CdFe4Mn2Ge (space group R-3m); TPSS; calculated band gap 0.00 eV
AlCuSSe (space group Pmm2); r2SCAN; hole mass (harmonic mean over directions) 0.552 m_e
FeSi-type RuSi (space group P213); SCAN; volume 12.8 Å³/atom
MoTaSe3Te (space group P3m1); SCAN (remark: doubtful: it includes the strain energy of another functional's geometry); energy of formation -0.58 eV/atom
Pb2Ni3S2 (space group R-3m); r2SCAN; volume 17.8 Å³/atom; vs measured: volume = 17.51 Å³/atom (diffraction)
Pb4AuPd (space group I422), -1.2% biaxial strain in the (001) plane; r2SCAN; calculated band gap 0.00 eV
Ga3In9Se6TeS5 (space group P31m), -3% biaxial strain in the (0001) plane; PBE0@PBE; calculated band gap 2.57 eV
NaCuSe (space group P4/nmm); PBEsol; lattice constant a 4.023 Å; lattice constant c 6.813 Å; density 4.984 g/cm³; mean distance to the nearest neighbour 2.658 Å; vs measured: a = 4.1, c = 6.82 Å (diffraction)
GeSi2N4 (space group Pm), -1.5% biaxial strain in the (100) plane; PBEsol (remark: doubtful); hole mass (harmonic mean over directions) 7.888 m_e
cubic GaSb; PBEsol; volume 28.6 Å³/atom
MoReS4, two-dimensional structure, +0.8% uniaxial strain in its plane, at right angles to a shortest lattice vector; PBEsol; lattice constant a 3.078 Å; lattice constant b 5.499 Å; mean distance to the nearest neighbour 2.379 Å; height between the outermost atoms 3.287 Å; shortest distance from Mo to its first shell of neighbours 2.389 Å; longest distance from Mo to its first shell of neighbours 2.447 Å
ordered Cd0.25Zn0.75S (space group P3m1); PBE; shear modulus (Hill average) 26.87 GPa; Young's modulus (Hill average) 70.72 GPa; elastic constant C11 99.68 GPa; elastic constant C12 47.72 GPa; elastic constant C13 39.28 GPa
TiSi3C4 (space group P3m1); PBE (remark: doubtful: it includes the strain energy of another functional's geometry); energy of formation -0.19 eV/atom
PdIrTi2Si4 (space group Pm), +1.5% biaxial strain in the (001) plane; PBE; volume 14.8 Å³/atom
In2Ga2P2SbAs (space group P1); rev-vdW-DF2 (remark: doubtful: it includes the strain energy of another functional's geometry); energy relative to the Pm order with 62% unlike pairs 11.40 meV/atom
ordered Sc0.6Al0.2Ga0.2N (space group Imm2), +2.25% biaxial strain in the (010) plane, other dimensions held; PBE; lowest optical phonon at the zone centre (negative if imaginary) -57.49 cm⁻¹
cubic ZnS, -1% biaxial strain in the (001) plane; GW (G₀W₀@LDA); calculated smallest direct gap 3.393 eV; vs measured: unstrained ZnS (sphalerite, F-43m): band gap = 3.54 eV (298 K)
MgHf2O5 (space group Cmcm); WC (remark: doubtful); hole mass (harmonic mean over directions) 1.026 m_e
ordered Sc0.25In0.5Ga0.25N (space group Cmmm), +2.25% uniaxial strain along [001], other dimensions held; PBE; mean distance to the nearest neighbour 2.230 Å; shortest distance from N to its first shell of neighbours 2.143 Å; longest distance from N to its first shell of neighbours 2.405 Å
Ti3SrBa2O9 (space group Cmmm), -1% biaxial strain in the (001) plane; PBEsol (remark: doubtful); hole mass (harmonic mean over directions) 1.144 m_e
ordered PbSe0.25Te0.75 (space group R-3m), +3% uniaxial strain along [11-20]; PBE; energy relative to the unstrained cell 4.318 meV/atom; uniaxial stress, positive in tension 1.373 GPa
AlSc2Y3N6 (space group Cm); PBEsol; volume 12.3 Å³/atom
IrLi (space group P-6m2); PBE; density of states within about 0.2 eV of the Fermi level 0.667 states/eV per atom
VTi4C5 (space group R-3m); PBE; calculated band gap 0.00 eV